Simulation summary

- monoclinic CdLiRbO₂ [C2/m]: DFT-r2SCAN volume 16.2 Å³/atom
- monoclinic Au₄Ta [C2/m]: DFT-PBEsol volume 16.9 Å³/atom
- MoSSe [Cm], +1.5% biaxial strain in the (100) plane: r²SCAN+D3(BJ) volume 19.6 Å³/atom
- rhombohedral ZrSHCl [R3m], -1.2% uniaxial strain along [1-100]: r²SCAN+D3(BJ) volume 16.8 Å³/atom
- Ag3SbS2Te2 [C2]: DFT-r2SCAN volume 28.2 Å³/atom
- trigonal Y₂C [P3̄m1]: DFT-r2SCAN volume 23.3 Å³/atom [expt.: Y2C (R-3m): volume 22.71 Å³/atom (diffraction)]
- MgGeO₃ ilmenite, -1% uniaxial strain along [0001]: rigid-ion Morse (force field) volume 9.9 Å³/atom [expt.: unstrained MgGeO3 (R-3): volume 9.67 Å³/atom (diffraction)]
- rhombohedral AlTi₂C [R3m]: DFT-r2SCAN volume 13.9 Å³/atom
- orthorhombic NiGe: DFT-PBEsol volume 13.1 Å³/atom [expt.: volume 13.40 Å³/atom (diffraction)]
- hexagonal LaFI₂ [P6₃/mmc]: PBEsol+D3 volume 29.7 Å³/atom
- monoclinic Ga₃InN₄ [Pm]: DFT (LDA) volume 12.3 Å³/atom
- monoclinic In₂NaKI₄ [P2/m]: DFT (LDA) volume 37.1 Å³/atom
- rhombohedral NiCaF₆ [R3̄], +1.5% uniaxial strain along [1-100]: DFT-r2SCAN volume 12.9 Å³/atom
- rhombohedral RhW₄ [R3̄m]: MACE-MPA-0 (machine-learned potential) volume 15.5 Å³/atom
- tetragonal Zn₂RuZr [P4/mmm]: DFT-r2SCAN volume 15.7 Å³/atom
- ScPdSn [P63mc]: DFT-PBEsol volume 19.2 Å³/atom
- rhombohedral Mg₅HgS₄Te₂ [R3]: PET-MAD-S 1.6+D3(BJ) (machine-learned potential) volume 26.1 Å³/atom
- monoclinic Ga₂MoTi₃ [P2/m]: r²SCAN+SOC volume 15.6 Å³/atom
- cubic CsFr₃At₄ [Im3̄m]: r²SCAN+D3(BJ)-ATM volume 53.1 Å³/atom
- HfTiN2S [I4mm], -1% biaxial strain in the (001) plane: MS0 volume 18.0 Å³/atom
- monoclinic FeLaSi₂ [C2/m]: DFT-r2SCAN volume 18.1 Å³/atom
- SrZnO2 [R-3m], -2% biaxial strain in the (10-10) plane: vdW-DF volume 19.5 Å³/atom [expt.: unstrained SrZnO2 (Pnma): volume 13.90 Å³/atom (diffraction)]
- monoclinic Ca₅Sr₃As₄ [C2]: DFT-HSE06 volume 30.0 Å³/atom
- Sc2O3 [Pbcn]: DFT-PBEsol volume 11.1 Å³/atom [expt.: Sc2O3 (Ia-3): volume 11.92 Å³/atom (diffraction)]
- orthorhombic SnInF₅ [Immm], +0.75% biaxial strain in the (001) plane: SevenNet-0 (machine-learned potential) volume 21.2 Å³/atom
- tetragonal SnCa₂SrO [P4/mmm]: LC-ωPBE volume 23.9 Å³/atom
- tetragonal SnSrRb₂S₄ [I4̄2m]: SevenNet-0+D3(BJ) (machine-learned potential) volume 28.5 Å³/atom
- tetragonal Hf₄AlN₄ [I4/m], at 16 GPa: DFT-HSE06 volume 11.5 Å³/atom
- NbWSSe3 [P3m1], +1.6% biaxial strain in the (0001) plane: HSE06+D3(BJ) volume 19.6 Å³/atom
- MoPtAl2 [P4/mmm], -2% biaxial strain in the (001) plane: rSCAN volume 14.5 Å³/atom
- orthorhombic Al₅N₄P [Imm2]: DFT-HSE06 volume 11.9 Å³/atom
- orthorhombic Nb₂TiC₂ [Immm]: MACE-MPA-0 (machine-learned potential) volume 12.8 Å³/atom